DFT results

La4RhLi3 [#25]
functional: HSEsol
volume: 28.1 Å³ per atom

ZnS2C2Se6F6 [#148], at 6 GPa
functional: rev-vdW-DF2
volume: 16.2 Å³ per atom

ScPtAuCu [#47]
functional: rMS-RPBEl
volume: 15.9 Å³ per atom

CH3Cl3Sn [#62]
functional: r2SCAN+D3(BJ)
volume: 19.5 Å³ per atom
expt.: volume = 20.38 Å³/atom (293 K, diffraction)

Li2CdGeSe2Te2 [#42]
functional: PBEsol
volume: 27.1 Å³ per atom

HfZr3Mo2Si4 [#38], -1% biaxial strain in the (001) plane
functional: HSE06
volume: 16.6 Å³ per atom

Si3C2Ge [#8], +1.5% biaxial strain in the (001) plane
functional: SevenNet-l3i5 (machine-learned potential)
volume: 13.8 Å³ per atom

V2W2Mo3 [#12]
functional: PBEsol
volume: 14.8 Å³ per atom

K2TaNbO6 [Cm]
functional: PET-OMAD-S (machine-learned potential)
remark: doubtful
volume: 12.7 Å³ per atom

HfSn2SSe5 [#156], +1.5% uniaxial strain along [1-100]
functional: rev-vdW-DF2
volume: 25.6 Å³ per atom

Ir3Co4 [#71], at 9 GPa
functional: PBEsol
volume: 11.6 Å³ per atom

RuZn4Cd2 [I4/mmm]
functional: r2SCAN+rVV10
volume: 16.6 Å³ per atom

GaAlB2As4 [#38]
functional: r2SCAN
volume: 18.1 Å³ per atom

Cs4HgP2 [#166]
functional: r2SCAN
volume: 45.4 Å³ per atom

Nb (niobium metal), -1.6% biaxial strain in the (110) plane
functional: GFN1-xTB (tight binding)
volume: 18.8 Å³ per atom
expt.: unstrained Nb (Im-3m): volume = 18.07 Å³/atom (diffraction)

BaGdO6I [#149]
functional: SevenNet-0 (machine-learned potential)
volume: 17.6 Å³ per atom

SnPt2S3Se3 [#8]
functional: rev-vdW-DF2
volume: 22.0 Å³ per atom

NaAgF3 [#221]
functional: SevenNet-0 (machine-learned potential)
volume: 16.4 Å³ per atom

Sc4Ga2O [#139]
functional: PBEsol
volume: 18.0 Å³ per atom

Ir2Rh4Al3Ga3 [Pmmm], +1.6% uniaxial strain along [100]
functional: PBEsol
volume: 13.4 Å³ per atom

Lu2S3 (lutetium(III) sulfide) [#70]
functional: LDA
volume: 22.4 Å³ per atom

Sr2Ca4SeTe5 [#12], -1% uniaxial strain along [010]
functional: PET-OMat-S (machine-learned potential)
volume: 33.2 Å³ per atom

ZrTiO4 (zirconium titanate) [#13]
functional: r2SCAN
volume: 10.6 Å³ per atom

Ca2IrNi3P4 [#115], at 8 GPa
functional: PBEsol
volume: 13.7 Å³ per atom